Calculated properties

GGA-PBEsol gives LiS2Sc (R-3m) (under 2 GPa) a hole effective mass (harmonic mean over directions) of 0.486 mₑ.
GGA-PBE predicts that cubic BaF2 (Fm-3m) (at 2.5 GPa) (remark: doubtful) has a hole effective mass (harmonic mean over directions) of 3.884 mₑ.
TPSS predicts that AlBN2 (P-4m2) (under +3% shear between [001] and [100]) (remark: doubtful) has a hole effective mass (harmonic mean over directions) of 1.379 mₑ.
GGA-PBEsol gives beta-cristobalite O2Si (I-42d) (under 4 GPa) (remark: doubtful) a hole effective mass (harmonic mean over directions) of 5.129 mₑ.
r2SCAN+D3(BJ) predicts that rutile GeO2 (P42/mnm) has a hole effective mass (harmonic mean over directions) of 1.286 mₑ.
GGA-PBE gives zinc-blende Si0.5Ge0.5 (F-43m) (-1% isotropic strain within the (001) plane) a hole effective mass (harmonic mean over directions) of 0.136 mₑ, an energy relative to the unstrained structure of 2.052 meV per atom and an average in-plane normal stress (+ tensile, − compressive) of -1.482 GPa.
GFN1-xTB (tight binding) gives wurtzite BP (P6_3mc) (under 8 GPa) a hole effective mass (harmonic mean over directions) of 0.304 mₑ.
DFT-LDA predicts that ZnO (F-43m) (+2.4% uniaxial strain along [110]) has a hole effective mass (harmonic mean over directions) of 0.325 mₑ, an energy relative to the unstrained structure of 2.265 meV per atom and a σ (uniaxial, tension positive) of 2.632 GPa. Experiment gives unstrained ZnO (wurtzite, P63mc) a hole mass of 0.59 m_e.
WC gives rock-salt BrNa (Fm-3m) a hole effective mass (harmonic mean over directions) of 0.965 mₑ.
PW91 predicts that rock-salt SrS (Fm-3m) (+2.4% biaxial strain in the (001) plane) has a hole effective mass (harmonic mean over directions) of 0.532 mₑ.
DFT-LDA gives 3C-CSi a hole effective mass (harmonic mean over directions) of 0.502 mₑ. As measured, it has a hole mass of 0.45 m_e (3C).
TPSS gives Ba2ZnN2 (I4/mmm) a hole effective mass (harmonic mean over directions) of 0.692 mₑ.
GGA-PBEsol predicts that Al2As2GaP (Cm) has a hole effective mass (harmonic mean over directions) of 0.224 mₑ, a modulus of rigidity (Hill average) of 42.85 GPa, a Hill Young's modulus EH of 108.2 GPa, a Poisson's ratio (Voigt–Reuss–Hill average) of 0.263 and a HV (empirical estimate) of 6.470 GPa.
GGA-PBEsol predicts that antifluorite K2Se (remark: doubtful) has a hole effective mass (harmonic mean over directions) of 8.423 mₑ.
DFT-LDA gives marcasite-type OsSb2 a hole effective mass (harmonic mean over directions) of 0.428 mₑ.
DFT-LDA predicts that CoPZr (F-43m) has a hole effective mass (harmonic mean over directions) of 1.205 mₑ, a modulus of rigidity (Hill average) of 92.97 GPa, a Hill Young's modulus EH of 240.0 GPa, a C11 of 335.5 GPa and a C12 of 119.3 GPa.
GLLB-SC predicts that AlB2N3 (I-4m2) has a hole effective mass (harmonic mean over directions) of 0.883 mₑ.
GGA-PBE predicts that Cs2AgSbCl6 double perovskite (Fm-3m) (at 4 GPa) has a hole effective mass (harmonic mean over directions) of 0.336 mₑ.
WC predicts that ScInN2 (P-4m2) has a hole effective mass (harmonic mean over directions) of 1.105 mₑ.
GGA-PBEsol predicts that AsGa (under +0.75% shear between [110] and [001]) has a hole effective mass (harmonic mean over directions) of 0.063 mₑ, an energy relative to the unstrained structure of 0.215 meV per atom and a shearing stress of 0.399 GPa. Experiment gives unstrained AsGa (F-43m) a hole mass of 0.5 m_e (averaged).
GGA-PBE predicts that SeZn (+1.5% isotropic strain within the (001) plane) has a hole effective mass (harmonic mean over directions) of 0.211 mₑ, an energy relative to the unstrained structure of 2.085 meV per atom and an average in-plane normal stress (+ tensile, − compressive) of 1.067 GPa. As measured, unstrained SeZn (zincblende, F-43m) has a hole mass of 0.6 m_e (300 K).
GGA-PBEsol gives antifluorite Na2Te a hole effective mass (harmonic mean over directions) of 0.622 mₑ.
GGA-PBEsol predicts that antifluorite K2Te (-1% isotropic strain within the (001) plane) (remark: doubtful) has a hole effective mass (harmonic mean over directions) of 5.875 mₑ.
GGA-PBEsol predicts that Al3Ba2H3Si3Sr (R3) has a hole effective mass (harmonic mean over directions) of 1.196 mₑ, a modulus of rigidity (Hill average) of 41.52 GPa, a Hill Young's modulus EH of 99.13 GPa, a Γ-point frequency of the computational cell's topmost phonon branch of 1220 1/cm, a ΔH_mix relative to SrAlSiH (P3m1) and BaAlSiH (P3m1) of 2.676 meV per atom and a Poisson's ratio (Voigt–Reuss–Hill average) of 0.194.
GLLB-SC predicts that MgO3Si ilmenite (under 6 GPa) (remark: doubtful) has a hole effective mass (harmonic mean over directions) of 2.723 mₑ.
PBE+D3(BJ) predicts that ordered SrTe0.75S0.25 (Pm-3m) has a hole effective mass (harmonic mean over directions) of 0.313 mₑ.
GGA-PBEsol gives BN (F-43m) (-2% biaxial strain in the (111) plane) a hole effective mass (harmonic mean over directions) of 0.531 mₑ, a modulus of rigidity (Hill average) of 413.2 GPa, a Hill Young's modulus EH of 943.9 GPa, an energy relative to the unstrained structure of 16.53 meV per atom and an average in-plane normal stress (+ tensile, − compressive) of -23.29 GPa. In the lab, unstrained BN (F-43m) shows a Young's modulus of 909 GPa (single crystal). In the lab, unstrained BN (cubic, F-43m) shows a shear modulus of 405 GPa (polycrystal, 298 K).
GFN1-xTB (tight binding) predicts that cubic BAs (F-43m) (+3% biaxial strain in the (001) plane, other dimensions held) has a hole effective mass (harmonic mean over directions) of 0.192 mₑ, an energy relative to the unstrained structure of 25.65 meV per atom and an average in-plane normal stress (+ tensile, − compressive) of 9.764 GPa.
WC predicts that As2CLi2 (I4/mmm) (remark: doubtful) has a hole effective mass (harmonic mean over directions) of 0.211 mₑ.
GGA-PBE gives marcasite-type OsP2 (Pnnm) (remark: doubtful) a hole effective mass (harmonic mean over directions) of 1.061 mₑ.
GLLB-SC predicts that antifluorite Rb2Se (Fm-3m) (remark: doubtful) has a hole effective mass (harmonic mean over directions) of 3.066 mₑ.
MS2 predicts that Na2HI (P4/mmm) has a hole effective mass (harmonic mean over directions) of 1.379 mₑ.